How well do first-principles methods describe C3H6NSb (C2/c)?

Volume. Calculations give 13.55 Å³/atom with BEEF-vdW, 12.56 Å³/atom with MACE-MPA-0+D3(BJ) (machine-learned potential), 11.62 Å³/atom with HSE06+D3(BJ) and 11.77 Å³/atom with rVV10. Measurements give 12.48 Å³/atom (173 K, diffraction).